First-principles data

According to GGA-PBEsol, SnSiO4 (Cmmm) has a polycrystalline shear modulus in the Voigt-Reuss-Hill approximation of 128.6 GPa, a VRH Young's modulus of 327.5 GPa, a Poisson's ratio (Voigt–Reuss–Hill average) of 0.274, a polycrystalline P-wave velocity of 8.393 km/s and a vt (polycrystal) of 4.683 km/s. According to HSE, InAlO3 (R3m) (+1.5% uniaxial strain along [11-20], other dimensions held) has a calculated bandgap of 3.77 eV. According to r²SCAN, VFeRhPt (Pmmm) (-0.5% uniaxial strain along [001]) (remark: doubtful) has a net magnetic moment μ of 0.42 Bohr magnetons per atom. At the PET-OMAD-S (machine-learned potential) level, Sn2SiGe3 (Cm) shows an elastic Debye temperature θD of 264.5 K. According to r²SCAN, CuAlTe2 (R3m) (+4.5% uniaxial strain along [1-100]) has a lattice parameter a of 4.410 angstrom, a unit cell dimension c of 20.65 angstrom, a calculated density of 5.119 g/cm³, an average nearest-neighbor distance of 2.581 angstrom, a shortest Cu nearest-neighbour distance of 2.563 angstrom and a maximum distance from Cu to its first-shell neighbors of 2.683 angstrom. Measurements on unstrained CuAlTe2 (chalcopyrite, I-42d) find a density of 5.5 g/cm³. According to TM, CsCl-type RhIn (Pm-3m) has a volume of 16.4 Å³/atom. In experiments on it, the volume is 16.32 Å³/atom (diffraction). At the r²SCAN level, NbTiMo4 (P3m1) shows a calculated bandgap of 0.00 eV. According to r²SCAN, L21 MnCo2Ge (-1.5% biaxial strain in the (001) plane) has a density of states within about 0.2 eV of the Fermi energy of 0.313 states/eV per atom, a Fermi velocity averaged over the Fermi surface of 5.425 10⁵ m/s, a spin polarization ratio near the Fermi energy of 81.28 %, a max. atomic spin moment ms of 3.222 Bohr magnetons, an E(ε) − E(0) of 4.876 meV per atom and an average in-plane normal stress (+ tensile, − compressive) of -4.492 GPa. In the lab, unstrained MnCo2Ge (L21, Fm-3m) shows an ordered moment of 3.6 μB (for Mn). According to PET-MAD-S 1.6 (machine-learned potential), CsGaSe2 (C2/c) has a volume of 34.7 Å³/atom. According to r²SCAN, MgCdSSe (P3m1) (at 2 GPa) (remark: without LO-TO splitting) has a highest-frequency Γ mode without LO–TO splitting of 330 cm^-1. At the r²SCAN level, GaPbIO6 (P312) (-0.5% biaxial strain in the (0001) plane) shows a volume of 13.8 Å³/atom. According to r²SCAN, Zn2ZrTi (P4mm) has a density of states within about 0.2 eV of the Fermi energy of 0.768 states/eV per atom, a Fermi velocity averaged over the Fermi surface of 3.031 10⁵ m/s, an orientationally averaged unscreened plasma frequency of 3.959 eV, an ωp (basal plane) of 4.436 eV, a free-carrier plasma energy in the c direction of 2.768 eV and a ρ0λ averaged over transport directions of 11.95 10⁻¹⁶ Ω m². According to r²SCAN+D3(BJ)-ATM, 10H-ZnS (P6_3mc) (-2.4% biaxial strain in the (0001) plane) has an ε(0) of 8.1. In the lab, unstrained ZnS (F-43m) shows a static permittivity of 8.9 (300 K, oscillator fit to infrared reflectivity). At the GGA-PBEsol level, Pb3O4 (Pbam) shows an ε(0) of 26.7. When Pb3O4 (P42/mbc) is measured, the static permittivity is 20 (powder, 300 K, dielectric measurement). According to r²SCAN, FeN4 (P-1) (-2% biaxial strain in the (001) plane) has a frequency of the lowest Γ-point optical mode (negative values denote imaginary frequencies) of 334.5 cm^-1. According to AM05, T′-La2CuO4 (I4/mmm) (+3% biaxial strain in the (110) plane, other dimensions held) has a density of states within about 0.2 eV of the Fermi energy of 0.141 states/eV per atom. According to GGA-PBEsol, Sn5Ge4Si (Imm2) (+2.25% shear strain between [001] and [100]) has a density of states within about 0.2 eV of the Fermi energy of 0.097 states/eV per atom, an E(ε) − E(0) of 1.576 meV per atom and a shear component of the stress tensor of 0.793 GPa. According to r²SCAN, Hf2CdN (Cmcm) has a density of states within about 0.2 eV of the Fermi energy of 0.385 states/eV per atom. At the HSE level, CdZn3O4 (P-4m2) shows a calculated lowest direct bandgap of 1.823 eV. Experiment gives CdZn3O4 (alloy, P63mc) a band gap of 2.46 eV (film, near-band-edge luminescence). At the r²SCAN+rVV10 level, W4SeTe7 (Cm) shows an electron effective mass of 0.59 mₑ. At the mBEEF level, V3Mo2 (R-3m) shows a volume of 14.0 Å³/atom. At the r²SCAN level, ScAlB4 (Pmmm) shows a calculated bandgap of 0.00 eV. According to r²SCAN, Ga2Si2O7 (C2/m) (remark: doubtful: two programs disagree under PBEsol) has a frequency of the lowest Γ-point optical mode (negative values denote imaginary frequencies) of 96.39 cm^-1. At the GGA-PBEsol level, TaPtCu4 (F-43m) shows a frequency of the lowest Γ-point optical mode (negative values denote imaginary frequencies) of 100.1 cm^-1, a λ of 0.566 and an electronic MFP λe (T = 300 K) of 2.642 nm. According to r²SCAN+SOC, SrCaAl4Pt2Pb2 (Amm2) has a heat of formation of -0.72 eV/atom. According to WC, In2BiSb (P4mm) (remark: doubtful: it includes the strain energy of another functional's geometry) has a ΔH_mix relative to InBi (P4/nmm) and InSb (P4/nmm) of 2.052 meV per atom. At the PET-OMAD-S (machine-learned potential) level, SnSi4 (Imma) shows a frequency of the lowest Γ-point optical mode (negative values denote imaginary frequencies) of 26.37 cm^-1. According to r²SCAN, Pb3S2Se (C2/c) (-2.4% biaxial strain in the (001) plane, other dimensions held) has a calculated lowest direct bandgap of 0.492 eV. According to r²SCAN, Nb2WPt (Immm) has a density of states within about 0.4 eV of the Fermi energy of 0.971 states/eV per atom and a highest zone-center phonon frequency of the computed cell of 227.0 cm^-1. At the r²SCAN level, Mo3Rh (Pm-3n) (on the lattice of Nb3Rh) shows a density of states within about 0.2 eV of the Fermi energy of 1.412 states/eV per atom. At the HSE03 level, Al5InAs6 (P-31m) (-3% uniaxial strain along [1-100]) shows a density of states within about 0.4 eV of the Fermi energy of 0.241 states/eV per atom, an E(ε) − E(0) of 5.190 meV per atom and a tension-positive uniaxial stress of -2.792 GPa. At the WC level, TiRu5 (P-62m) shows a calculated bandgap of 0.00 eV.